First-principles data

HSE run on MgCaRb2Sb2 [P-4m2, tetragonal], +1% axial strain along [001] at fixed cross-section finished: calculated band-gap energy = 1.73 eV
r²SCAN run on SnZrSSe3, two-dimensional structure, +2% in-plane uniaxial strain perpendicular to the shortest lattice vector finished: calculated band-gap energy = 0.36 eV
M06 run on Ga2SeTe2 [Imm2], +2.25% uniaxial strain along [100], other dimensions held finished: calculated band-gap energy = 2.43 eV [expt.: unstrained Ga2SeTe2 (defect zincblende, vacancies without long-range order, F-43m): band gap 1.27 eV (optical transmission and reflectance)]
r²SCAN run on Ta3Cu4 [I4/mmm] finished: calculated band-gap energy = 0.00 eV
HSE06+D3(BJ) run on PdTa2S6 [C2/m, monoclinic], +3% (100) biaxial strain, out-of-plane dimension fixed finished: calculated band-gap energy = 0.59 eV [expt.: PdTa2S6 (C2/m): band gap 0.82 eV (nanostructure, 3 layers)]
rVV10 run on C4F6 [R-3m, rhombohedral], P = 3 GPa finished: calculated band-gap energy = 5.59 eV
HSE run on MnCa2O3 [Immm, orthorhombic] finished: calculated band-gap energy = 4.26 eV
HSE run on LuCrRh6 [P4/mmm] finished: calculated band-gap energy = 0.00 eV
SCAN+rVV10 run on TiCoScSi2 [C2/m, monoclinic], +3% (100) biaxial strain, out-of-plane dimension fixed finished: calculated band-gap energy = 0.00 eV
GGA-PBEsol run on V2Ce [P6/mmm, hexagonal], fixed LuV2 cell finished: calculated band-gap energy = 0.00 eV
PBEsol+DMFT run on Ni3Li2As [R-3m, rhombohedral] finished: calculated band-gap energy = 0.00 eV
SCAN+rVV10 run on Pt3S4 [C2/m] finished: calculated band-gap energy = 0.00 eV
HSE12 run on TiS [P-6m2], +2.4% biaxial strain in the (11-20) plane finished: calculated band-gap energy = 0.00 eV
optB86b-vdW run on NiPt2Ge3 [R3m, rhombohedral] finished: calculated band-gap energy = 0.00 eV
AM05 run on SnPbS3 [Cmcm, orthorhombic] finished: calculated band-gap energy = 0.87 eV [expt.: SnPbS3 (orthorhombic, Pnma): band gap 1.05 eV]
HSEsol run on C6H8FNO2 [P41] finished: calculated band-gap energy = 6.91 eV